Hf2S2SeTe (space group P21/m) / BEEF-vdW (remark: doubtful: it includes the strain energy of another functional's geometry) / energy of formation: -1.3 eV/atom
A15 PtMo<sub>3</sub>, -1% biaxial strain in the (001) plane / MACE-MPA-0 (machine-learned potential) / volume: 16 Å³/atom; vs observed: unstrained PtMo3 (Pm-3n): volume = 15.50 Å³/atom (diffraction)
NiCoRu<sub>4</sub>Ta<sub>2</sub> (space group P4/mmm), -3% uniaxial strain along [001] / CHGNet 0.3.0 (machine-learned potential) (remark: doubtful: it relaxed to a cell whose proportions differ from the given one's by over 8%) / volume: 14 Å³/atom
BaLaN (space group P4/nmm) / r2SCAN meta-GGA / energy of formation: -0.9 eV/atom
HfTiPtS6 (space group Cm) / HISS / calculated smallest direct gap: 1.873 eV
RuMgO<sub>4</sub> (space group I4<sub>1</sub>/a) / MS1 / density of states within about 0.4 eV of the Fermi level: 0.261 states/eV per atom / spin polarisation near the Fermi level: 58.83 % / largest spin moment on one atom: 1.037 μB
Ga<sub>4</sub>PAs<sub>3</sub> (space group Amm2) / r2SCAN meta-GGA / hole mass (harmonic mean over directions): 0.146 m_e
Ti3ZrS3Se5 (space group Cm), at 8 GPa / rev-vdW-DF2 / volume: 19 Å³/atom
Pt<sub>2</sub>Si<sub>3</sub> (space group P-3m1) / DFT-LDA / density of states within about 0.2 eV of the Fermi level: 0.448 states/eV per atom
CdLi<sub>2</sub>GeS<sub>3</sub>Se (space group Cm) / HSE06 hybrid DFT / volume: 22 Å³/atom
CaSiP2O8 (space group C2/c), -1.2% uniaxial strain along [001] / PET-OMat-S (machine-learned potential) / volume: 11 Å³/atom
CaIr2In7 (space group I4/mmm) / r2SCAN meta-GGA / density of states within about 0.2 eV of the Fermi level: 0.518 states/eV per atom / shear modulus (Hill average): 31.13 GPa / Young's modulus (Hill average): 82.26 GPa / elastic constant C11: 129.7 GPa / elastic constant C12: 47.83 GPa / elastic constant C13: 59.58 GPa